Calculated properties

At the r2SCAN meta-GGA level, a (11-20)-oriented surface of AlCo2Si2 (P3m1, trigonal) (NSP calculation) shows an electron work function of 4.96 eV.
According to r2SCAN meta-GGA, Sr3BiO5 (P21/c) has a ρ_calc of 6.06 g cm⁻³, a formation energy with respect to competing phases of 9 meV per atom and a cohesive energy of the solid of 4.87 eV atom⁻¹.
At the r2SCAN meta-GGA level, Zr2VSi (P21/m) shows a ΔEf of -0.44 eV atom⁻¹.
According to r2SCAN meta-GGA, InMgO2 (I4/mmm, tetragonal) has a V/N of 14.0 A^3/atom.
At the DFT (PBEsol) level, Zr5Sb4 (P63/mcm, hexagonal) shows a K0 of 119 GPa.
According to r2SCAN meta-GGA, a (31-1)-oriented surface of Mn2Mg2C3 (C2/m, monoclinic) has an electron work function of 3.64 eV.
According to r2SCAN meta-GGA, HfSn2 (Cmcm) has a V/N of 22.7 A^3/atom.
At the r2SCAN meta-GGA level, RuTi2O (P21/m, monoclinic) shows a ρ_calc of 6.95 g cm⁻³, a formation energy with respect to competing phases of 75 meV per atom, a cohesive energy of the solid of 6.37 eV atom⁻¹ and an electronic density of states at the Fermi level N(EF) of 0.27 per eV per atom.
At the r2SCAN+DMFT at 600 K with a fixed double counting, paramagnetic level, PtCo7 (Fm-3m, cubic) (double counting: fixed, bands: r2scan, kelvin: 600) shows a PM-state E_gap (DMFT) of 0.0 eV, a largest long-lived local moment along one axis in paramagnetic DMFT of 0.69 Bohr magnetons and a highest DMFT-calculated instantaneous local moment along the quantization axis of 1.59 Bohr magnetons.
At the r2SCAN meta-GGA level, CuHg2NiO4 (P2/c) shows a ρ_calc of 9.44 g cm⁻³, a formation energy with respect to competing phases of 70 meV per atom and a cohesive energy of the solid of 3.22 eV atom⁻¹.
At the r2SCAN+rVV10 level, NiTe (R3m, rhombohedral) shows a ΔEf of -0.21 eV atom⁻¹. In experiments on NiTe (P63/mmc), the formation enthalpy is -39 kJ/mol (298 K).
According to r2SCAN meta-GGA, Cu5Co3 (R-3m, rhombohedral) (remark: the magnetic order is undecided) has a largest site-resolved magnetic moment of 1.95 Bohr magnetons, a saturation magnetisation μ_0M_s of 0.71 T, a Fermi-level spin polarization magnitude of 40 % and an energy of the lowest non-ferromagnetic order relative to the ferromagnetic state of 0.0 meV per magnetic atom.
According to r2SCAN+rVV10, AuSbO2 (C2/c) has a V/N of 18.0 A^3/atom.
According to r2SCAN meta-GGA, VScO4 (P21/c, monoclinic) has a V/N of 12.9 A^3/atom. When VScO4 (I41/amd) is measured, the volume is 11.79 Å³/atom (296 K, diffraction).
According to HSE06 hybrid DFT, RhPt5Ca6F24 (P-1, triclinic) has a ρ_calc of 5.80 g cm⁻³ and a formation energy with respect to competing phases of 96 meV per atom.
At the HSE06 hybrid DFT level, NbBiO4 (C2/c, monoclinic) shows a calculated minimum direct band gap of 3.82 eV. Experiment gives NbBiO4 (P-1) an optical gap of 3.36 eV (at an unstated temperature, by diffuse reflectance, on a polycrystal).
According to r2SCAN+U, a (11-23)-oriented surface of V7Ti4MgO16 (R-3m, rhombohedral) has a surface formation energy of 1.73 J/m2.
According to r2SCAN+DMFT at 600 K with J = 0.8 eV and a fixed double counting, paramagnetic, Cr2YSi2 (I4/mmm, tetragonal) (j: 0.8, double counting: fixed, bands: r2scan, kelvin: 600) has a PM-state E_gap (DMFT) of 0.0 eV, a largest long-lived local moment along one axis in paramagnetic DMFT of 2.74 Bohr magnetons and a highest DMFT-calculated instantaneous local moment along the quantization axis of 3.24 Bohr magnetons.
At the r2SCAN meta-GGA level, SrGePN3 (Ama2, orthorhombic) shows a ΔEf of -0.67 eV atom⁻¹.
According to r2SCANh, MnLiP (R-3m, rhombohedral) has a largest site-resolved magnetic moment of 4.11 Bohr magnetons, a saturation magnetisation μ_0M_s of 0.00 T and an energy of the lowest non-ferromagnetic order relative to the ferromagnetic state of -297 meV per magnetic atom.
According to r2SCAN+U+rVV10, a (100)-oriented surface of MnCdGeO4 (Pnma, orthorhombic) has a surface formation energy of 0.95 J/m2.
According to derived from ABINIT (r2SCAN) and from the RPA on formation and cohesion (on r2SCAN's orbitals), CrNaSe2 (R-3m, rhombohedral) has a ΔEf(RPA) − ΔEf(DFT) of 0.06 eV atom⁻¹.
At the r2SCAN+rVV10 level, PtZn3O5 (Pmn21, orthorhombic) shows a calculated minimum direct band gap of 1.76 eV.
At the r2SCAN meta-GGA level, the (112) surface of Ti4Cr2InSn (P-4m2) shows a surface formation energy of 1.67 J/m2.
According to r2SCAN+rVV10, MoSe3 (P1, triclinic) has a ΔEf of -0.54 eV atom⁻¹.
At the r2SCAN+rVV10 level, TiSiOF6 (Cc, monoclinic) shows a net magnetization of 0.00 μB per atom.
According to r2SCAN+rVV10, BiMnV2Te2 (P-3m1) has a largest site-resolved magnetic moment of 4.23 Bohr magnetons, a saturation magnetisation μ_0M_s of 0.35 T, a Fermi-level spin polarization magnitude of 75 % and an energy of the lowest non-ferromagnetic order relative to the ferromagnetic state of -59 meV per magnetic atom.
According to PBEsol+DMFT at 600 K, V2NbO3 (P4/mmm, tetragonal) (double counting: following, bands: pbesol, kelvin: 600) has a magnetic-ion share of the DMFT DOS at the gap edge where that share is smaller (0 if gapless or if a wide band sets the gap) of 0.00 %.
At the r2SCAN meta-GGA level, ScBeON (Pca21, orthorhombic) shows a modulus of rigidity (G) of 123 GPa and an elastic modulus (E) of 304 GPa.
At the r2SCAN+rVV10 level, Cu2O (Fd-3m, cubic) shows a ρ_calc of 3.27 g cm⁻³ and a cohesive energy of the solid of 3.91 eV atom⁻¹. Experimentally, Cu2O (Pn-3m) has a cohesive energy of 3.77 eV per atom (heats of formation). Experimentally, Cu2O (cuprite, Pn-3m) has a density of 6.104 g/cm³ (from cell volume).
At the r2SCAN meta-GGA level, a (116)-oriented surface of Sn5Mn8Ti7 (I-4m2, tetragonal) shows an electron work function of 3.91 eV.
According to r2SCAN meta-GGA, Cr2CN (C2/m, monoclinic) has a largest site-resolved magnetic moment of 2.07 Bohr magnetons, a saturation magnetisation μ_0M_s of 0.00 T, a Fermi-level spin polarization magnitude of 0.00 % and an energy of the lowest non-ferromagnetic order relative to the ferromagnetic state of -75.7 meV per magnetic atom.